Computed values

[DFT-LDA] Ni₃Al₄ (C2/m, monoclinic), -1% uniaxial strain along [010]: average volume per atom = 13.4 Å³ per atom
[HSE06 hybrid DFT] W₂Mo₂S₃Se₅ (P3m1, trigonal): computed E_g = 0.90 eV
[PW91] ordered In₀.₄Al₀.₆Sb (R3m, rhombohedral): m_h* (harmonic average over directions) = 0.071 m_e
[HSE06 hybrid DFT] GeHf5N8 (Pm): computed min. direct gap = 2.554 eV
[r2SCAN meta-GGA] platinum ditelluride, two-dimensional (2D) nanosheet: electron affinity (EA) = 4.09 eV
[MACE-MPA-0 (machine-learned potential)] BaSrNb₂O₆ (P4/mmm, tetragonal): minimum optical phonon frequency ω_min at the Γ point (imaginary modes negative) = 40.33 cm^-1
[DFT (PBE)] TaSiAs (P4/nmm, tetragonal) (remark: without LO-TO splitting): highest phonon wavenumber at q = 0 (without LO–TO splitting) = 406 cm^-1; vs measured: TaSiAs (P4/nmm): highest zone-centre phonon 420 cm⁻¹ (nanostructure, Raman)
[DFT (PBE)] Si₉C (Cm, monoclinic): average volume per atom = 18.3 Å³ per atom